Calculations on AlVN<sub>2</sub> in P6<sub>3</sub>/mmc with HSE06 yield a calculated E<sub>g</sub> of 1.29 eV.
Calculations on CuGa<sub>2</sub>PS<sub>2</sub> in I-4m2 with HSE06 yield a calculated E<sub>g</sub> of 1.63 eV.
Calculations on Ca<sub>3</sub>Ru in P-3m1 with r2SCAN yield a calculated E<sub>g</sub> of 0.00 eV.
With r2SCAN, we obtain for Cd3OsO6 in Ia-3 a calculated E<sub>g</sub> of 0.00 eV.
Calculations on LuVBi<sub>2</sub> in P4/nmm with r2SCAN+rVV10 yield a calculated E<sub>g</sub> of 0.00 eV.
With r2SCAN, we obtain for Sr<sub>3</sub>AsP in R3c a calculated E<sub>g</sub> of 1.37 eV.
Calculations on Sr4CuO5 in Immm with HSE06 yield a calculated E<sub>g</sub> of 2.97 eV.
With r2SCAN+rVV10, we obtain for La<sub>2</sub>S<sub>5</sub> in P4<sub>2</sub>/mnm a calculated E<sub>g</sub> of 1.75 eV.
With HSE06, we obtain for FeGa2Ru3O12 in Cmm2 a calculated E<sub>g</sub> of 0.50 eV.
In experiments on LiSi2N3 (Cmc21), the band gap is 6.4 eV (powder). Calculations on LiSi<sub>2</sub>N<sub>3</sub> in Cc with r2SCAN yield a calculated E<sub>g</sub> of 5.07 eV.
With HSE06, we obtain for Cu<sub>3</sub>Co<sub>4</sub>O<sub>7</sub> in R3m a calculated E<sub>g</sub> of 2.18 eV.
Calculations on Ca<sub>2</sub>ZnP<sub>2</sub> in Cmc2<sub>1</sub> with HSE06 yield a calculated E<sub>g</sub> of 1.71 eV.